crystal, symmetry, case, experiment, functional, volume [Å^3/atom]
trigonal NbSiC₂, #156, under biaxial strain of -2.4% in the (0001) plane, -, GGA-PBE, 11.9
monoclinic ordered W₀.₈₇₅Mo₀.₁₂₅, #12, under biaxial strain of -1.2% in the (001) plane, -, PET-OMAD-S (machine-learned potential), 15.5
PbSnPF, Amm2, at 2 GPa, -, GGA-PBEsol, 21.3
monoclinic Sn₅Si₇, #8, under biaxial strain of -1% in the (001) plane, -, GGA-PBEsol, 25.1
HAlO2, Pmmn, -, HAlO2 (Pnma): volume 7.37 Å³/atom (diffraction), PBE+D3(BJ), 8.0
orthorhombic HgSbNI₂, #38, -, -, LDA, 30.4
cubic SrPb₃, #221, -, SrPb3 (P4/mmm): volume 30.84 Å³/atom (diffraction), GGA-PBEsol, 30.1
orthorhombic Ag₂PdO₂, #71, under biaxial strain of +3.6% in the (001) plane, unstrained Ag2PdO2 (Immm): volume 13.56 Å³/atom (diffraction), r²SCAN, 14.1